crystal, symmetry, system, theory, remark, result, experiment
tetragonal perovskite TiPbO3, -, "(100) biaxial strain, ε = +1.2%", DFT (LDA), -, calculated lowest direct bandgap 2.728 eV, -
Cd5S4Te, R3m, -1.5% uniaxial strain along [0001], Stillinger-Weber (force field), -, volume per atom 26.2 A^3/atom, -
cadmium zinc selenide (CdZnSe2), R3m, -, PBEsol+D3, -, calculated electronic band gap 0.82 eV, "CdZnSe2 (alloy, F-43m): band gap 2.1 eV (experimental value quoted from Adachi's 2009 compilation)"
tin zirconium titanium oxide (Sn2ZrTiO6), P4/mmm, 8 GPa, DFT-PBEsol, -, relative volume change -4.064 %, -
chromium tungsten nitride (CrWN2), P-62m, -, rSCAN, doubtful: it includes the strain energy of another functional's geometry, formation energy from the elements -0.51 eV atom⁻¹, -
BaPbSn2O6, Pmm2, -, PBE+D3(BJ), -, formation energy from the elements -1.78 eV atom⁻¹, -
Bi4Se3Te3, -, "sheet, on the lattice of Bi4S3Te3", DFT-PBE, -, softest optical mode frequency at q = 0 (negative if unstable) 29.93 cm⁻¹, -
Ag-Cu-Au-Sn compound AgCu2AuSn2, I4mm, -, PET-OMat-S (machine-learned potential), without LO-TO splitting, highest phonon wavenumber at q = 0 (without LO–TO splitting) 167 cm⁻¹, -